Simulation summary

Calculations on the indium gallium antimonide In2GaSb3 in P3m1 with DFT (PBEsol) yield a unit-cell edge length a of 4.517 Å, a lattice parameter c of 11.08 Å, a theoretical density of 5.637 g cm⁻³, an avg. NN distance rNN of 2.735 Å, a shortest Sb–neighbor distance in the first coordination shell of 2.652 Å and a distance from antimony to the furthest atom in its first coordination sphere of 2.823 Å.
Calculations on VPtSSe3 in P3m1 (-1.5% biaxial strain in the (0001) plane) with PBE+D3(BJ) yield a unit-cell edge length a of 3.527 Å, a lattice parameter c of 10.65 Å, a theoretical density of 7.452 g cm⁻³, an avg. NN distance rNN of 2.461 Å, a shortest Pt–neighbor distance in the first coordination shell of 2.481 Å and a distance from platinum to the furthest atom in its first coordination sphere of 2.487 Å.
Calculations on a sheet of ordered WS0.5Se1.5 (uniaxially strained in-plane by +3%, normal to a shortest lattice vector) with r2SCAN meta-GGA yield a unit-cell edge length a of 3.263 Å, a lattice parameter b of 5.851 Å, an avg. NN distance rNN of 2.478 Å, a height difference Δz between the highest and lowest atoms of 3.351 Å, a shortest S–neighbor distance in the first coordination shell of 2.416 Å and a distance from sulfur to the furthest atom in its first coordination sphere of 2.432 Å.
Calculations on a sheet of ZrTiS2Se2 (+0.5% uniaxial strain along the shortest lattice vector) with DFT (PBEsol) yield a unit-cell edge length a of 3.567 Å, a lattice parameter b of 6.144 Å, an avg. NN distance rNN of 2.486 Å, a height difference Δz between the highest and lowest atoms of 3.043 Å, a shortest S–neighbor distance in the first coordination shell of 2.422 Å and a distance from sulfur to the furthest atom in its first coordination sphere of 2.512 Å.
With DFT (PBEsol), we obtain for the lithium cobalt gallium oxide LiCo2GaO4 in C2/m a unit-cell edge length a of 10.99 Å, a lattice parameter b of 2.827 Å, a lattice parameter c of 5.057 Å, a theoretical density of 5.700 g cm⁻³, an avg. NN distance rNN of 1.931 Å and a cell angle beta (conventional cell) of 106.6 deg.
With r2SCAN meta-GGA, we obtain for TaNbCN in P3m1 (-2.4% uniaxial strain along [0001]) a unit-cell edge length a of 3.011 Å, a lattice parameter c of 5.594 Å, a theoretical density of 11.34 g cm⁻³, an avg. NN distance rNN of 2.224 Å, a shortest N–neighbor distance in the first coordination shell of 2.235 Å and a distance from nitrogen to the furthest atom in its first coordination sphere of 2.246 Å.
With rev-vdW-DF2, we obtain for HfPtS4 in P2/m (-1.2% biaxial strain in the (100) plane) a unit-cell edge length a of 5.801 Å, a lattice parameter b of 3.560 Å, a lattice parameter c of 5.825 Å, a theoretical density of 6.933 g cm⁻³, an avg. NN distance rNN of 2.447 Å and a shortest Hf–neighbor distance in the first coordination shell of 2.529 Å.
With DFT (PBEsol), we obtain for the scandium copper gallium oxide ScCu2GaO4 in P-3m1 a unit-cell edge length a of 3.092 Å, a lattice parameter c of 11.39 Å, a theoretical density of 5.383 g cm⁻³ and an avg. NN distance rNN of 1.884 Å.
In experiments on Ta3AlC2 (P63/mmc), a = 3.09, c = 19.135 Å (293 K, diffraction) and the density is 12.2 g/cm³ (theoretical density from lattice parameters). Calculations on Ta3AlC2 in P63/mmc with r2SCAN meta-GGA yield a unit-cell edge length a of 3.090 Å, a lattice parameter c of 19.21 Å, a theoretical density of 12.41 g cm⁻³ and an avg. NN distance rNN of 2.303 Å.
Calculations on K2ReF4Cl2 in P4/mmm (at 6 GPa) with DFT (PBE) yield a unit-cell edge length a of 4.147 Å, a lattice parameter c of 9.141 Å, a theoretical density of 4.345 g cm⁻³, an avg. NN distance rNN of 2.414 Å, a shortest Cl–neighbor distance in the first coordination shell of 2.932 Å and a distance from chlorine to the furthest atom in its first coordination sphere of 2.945 Å.
With DFT (PBE), we obtain for intermetallic Sr2Mn2Pb in Pbam a unit-cell edge length a of 7.428 Å, a lattice parameter b of 7.554 Å and a lattice parameter c of 5.122 Å.
With DFT (PBE), we obtain for RbCa4AsO3 in P-6m2 (ε_[0001] = -1.6%, uniaxial) a unit-cell edge length a of 7.441 Å, a lattice parameter c of 4.640 Å, a theoretical density of 2.751 g cm⁻³, an avg. NN distance rNN of 2.396 Å, a shortest O–neighbor distance in the first coordination shell of 2.196 Å and a distance from oxygen to the furthest atom in its first coordination sphere of 2.244 Å.
With DFT (PBEsol), we obtain for intermetallic CrFePtPd in Pmm2 a unit-cell edge length a of 2.698 Å, a lattice parameter b of 3.720 Å, a lattice parameter c of 5.343 Å, a theoretical density of 12.68 g cm⁻³, an avg. NN distance rNN of 2.651 Å and a shortest Fe–neighbor distance in the first coordination shell of 2.648 Å.
With DFT (PBEsol), we obtain for ordered Sc0.5In0.5N in P3m1 (-1% (0001) biaxial strain) a unit-cell edge length a of 3.501 Å, a lattice parameter c of 5.530 Å, a theoretical density of 5.313 g cm⁻³, an avg. NN distance rNN of 2.105 Å, a shortest N–neighbor distance in the first coordination shell of 2.092 Å and a distance from nitrogen to the furthest atom in its first coordination sphere of 2.174 Å.
Experiment gives Ni3Sn4 (C2/m) a = 12.214, b = 4.06, c = 5.219 Å (diffraction, on the paper's own axes). Experiment gives unstrained Ni3Sn4 (C2/m) a density of 8.64 g/cm³. With DFT (PBEsol), we obtain for intermetallic Ni3Sn4 in C2/m (ε_[001] = -1.5%, uniaxial) a unit-cell edge length a of 12.16 Å, a lattice parameter b of 4.056 Å, a lattice parameter c of 5.110 Å, a theoretical density of 8.883 g cm⁻³, an avg. NN distance rNN of 2.559 Å and a shortest Ni–neighbor distance in the first coordination shell of 2.512 Å.
When unstrained PbTiO3 (I4/m) is measured, a = 12.385, c = 3.82 Å (293 K, synchrotron powder diffraction). When unstrained PbTiO3 (tetragonal, P4mm) is measured, the density is 7.999 g/cm³ (single crystal). Calculations on pre-perovskite PbTiO3 in I4/m (+1.5% biaxial strain in the (001) plane) with DFT (PBE) yield a unit-cell edge length a of 12.87 Å, a lattice parameter c of 3.770 Å, a theoretical density of 6.447 g cm⁻³, an avg. NN distance rNN of 1.932 Å, a shortest O–neighbor distance in the first coordination shell of 1.784 Å and a distance from oxygen to the furthest atom in its first coordination sphere of 1.956 Å.